First-principles data

When PbCl6F2 in P-1 is calculated with r2SCAN+rVV10, the cell volume per atom is 24 Å^3/atom.

When La4PtAsTe2 in P2/m is calculated with r2SCAN+rVV10, the cell volume per atom is 31 Å^3/atom.

When Rb2AgCu2Cl6 in C2/m is calculated with r2SCAN+U+rVV10, the cell volume per atom is 26 Å^3/atom.

When La3Ni6P5 in Pmmn is calculated with r²SCAN, the cell volume per atom is 16 Å^3/atom.

When UH2Cl2 in R-3m is calculated with r2SCAN+rVV10, the cell volume per atom is 16 Å^3/atom.

When La3MgAg2 in P4/mmm is calculated with r²SCAN, the cell volume per atom is 29 Å^3/atom.

We ran r2SCAN+U on Cu2CoF9 in C2/m and found that its cell volume per atom is 13 Å^3/atom.

We ran r²SCAN on Sr2AgZn6Al in C2/m and found that its cell volume per atom is 22 Å^3/atom.

We ran r²SCAN on Ca2MgSn8 in P4/mmm and found that its cell volume per atom is 27 Å^3/atom.

When La5Co2Ga in I4/mcm is calculated with r²SCAN, the cell volume per atom is 27 Å^3/atom.

When CuSiF6·4H2O in P21/c is calculated with r2SCAN+U+rVV10, the cell volume per atom is 8 Å^3/atom. In the lab, it shows a volume of 8.87 Å³/atom (296 K, diffraction).

When CoSnTeO6 in P-31c is calculated with r2SCAN+U, the cell volume per atom is 12 Å^3/atom.